DFT results

GGA-PBE gives the (010) surface of Cd2ZnS2Se (space group Imm2) (18.2 Å film) an electron affinity of 4.3 eV.
GGA-PBEsol gives the AlAs2Ga2Sb (100) surface (space group Imm2) (8.4 Å thick film) an electron affinity of 4.1 eV.
PBEsol+D3 gives a 2D sheet of BiSb5Se3Te6 (space group Cm) (1-layer) an electron affinity of 4.3 eV.
In experiments on AlN (P63mc), the electron affinity is 1.9 eV. DFT-LDA gives the AlN (10-10) surface (16.2 Å thick film) an electron affinity of 3.2 eV.
When SrTe (Fm-3m) is measured, the electron affinity is 2.4 eV (temperature dependence of conductivity and thermionic emission). HSE06@PBE gives the (110) surface of rock-salt SrTe (space group Fm-3m) (14.0 Å film) an electron affinity of 2.3 eV.
GGA-PBE gives the O4SiSn (110) surface (space group I41/amd) (4.6 Å thick film) an electron affinity of 6.1 eV.
r²SCAN+rVV10 predicts that a (110)-oriented film of InSb (roughly 9 angstroms thick) has an electron affinity of 3.8 eV.
PBE+D2 predicts that a 2D sheet of MoSTe (space group Cm) (1-layer) has an electron affinity of 3.9 eV.
PW91 predicts that the Si5Sn (010) surface (space group Imm2) (H-terminated 11.9 Å slab) has an electron affinity of 3.7 eV.
GGA-PBEsol predicts that the (11-20) surface of GeSi4C (space group P3m1) (3.6 Å film) has an electron affinity of 4.4 eV.
GGA-PBE gives the InN3ScY (11-20) surface (space group P3m1) (10.1 Å thick film) an electron affinity of 2.7 eV.
r²SCAN gives the scheelite GeHfO4 (001) surface (5.3 Å thick film) an electron affinity of 4.0 eV.